Computed values

Crystal & Space group & Case & expt. & Method & Remark & Result \\
\hline
cubic BaFeO₃ & - & - & - & r²SCAN & doubtful & lowest optical phonon at the zone centre (negative if imaginary) 50.96 cm⁻¹ \\
KAgCl2 & P-4m2 & - & - & r²SCAN & doubtful & calculated band gap 0.70 eV \\
WF3 & C2/m & +0.8% biaxial strain in the (001) plane & - & rVV10 & - & volume 12.3 Å³/atom \\
PtZnF₄ & No. 82 & with the lattice vectors of PdZnF₄ & - & CAM-B3LYP & doubtful: it relaxed to a cell whose proportions differ from the given one's by over 8% & calculated band gap 6.84 eV \\
CsScS₂ & No. 166 & - & - & vdW-DF & - & calculated smallest direct gap 2.417 eV \\
CaNiRuSi2 & I-4m2 & - & - & HSE06 & - & density of states within about 0.2 eV of the Fermi level 0.245 states/eV per atom; shear modulus (Hill average) 86.24 GPa; Young's modulus (Hill average) 210.3 GPa; elastic constant C11 248.2 GPa; elastic constant C12 91.44 GPa; elastic constant C13 68.77 GPa \\
Mg2GeO4 & Fd-3m & +3.6% uniaxial strain along [001] & unstrained Mg2GeO4 (Fd-3m): volume = 10.01 Å³/atom (diffraction) & rigid-ion Morse (force field) & - & volume 10.5 Å³/atom \\
AgAl₄ & No. 166 & -1% [112̄0] uniaxial strain & - & EAM (force field) & - & energy relative to the unstrained cell 0.451 meV/atom; uniaxial stress, positive in tension -0.893 GPa \\
BaPb₂F₆ & No. 71 & at 2.5 GPa & - & PET-OMat-S (machine-learned potential) & - & volume 18.1 Å³/atom \\
KMgRhH₆ & No. 216 & - & - & PBEsol & - & static dielectric constant 53.6 \\
ordered In₀.₂₅Ga₀.₅Al₀.₂₅Sb₀.₅As₀.₅ & No. 8 & - & - & PBEsol & - & formation energy -0.18 eV/atom \\
PbGe₇ & No. 121 & - & - & GFN1-xTB (tight binding) & - & lowest optical phonon at the zone centre (negative if imaginary) 46.25 cm⁻¹ \\
ordered Ca₂PI₀.₅Br₀.₅ & No. 10 & - & - & MN15-L & doubtful & mean electron effective mass 0.45 m_e \\
calcite-type MgCO₃ & - & -1.5% [11̄00] uniaxial strain & unstrained MgCO3 (magnesite, R-3c): thermal conductivity = 5.84 W/(m K) (293 K), thermal conductivity = 5.83 W/(m K) & PET-OMat-S+D3(BJ) (machine-learned potential) & - & mean lattice thermal conductivity at 300 K 17.93 W/(m K); lattice thermal conductivity across the c axis at 300 K 17.93 W/(m K); lattice thermal conductivity along the c axis at 300 K 17.93 W/(m K); mean lattice thermal conductivity at 300 K with a single isotope of each element 18.32 W/(m K) \\
cinnabar-type HgTe & - & - & HgTe (F-43m): volume = 34.01 Å³/atom (diffraction) & PBEsol & - & volume 29.8 Å³/atom \\
2H-SnS₂ & No. 164 & +0.75% shear, axes [11̄00] and [0001] & unstrained SnS2 (P-3m1): smallest direct gap = 2.88 eV (optical measurement) & LDA & - & calculated smallest direct gap 1.604 eV \\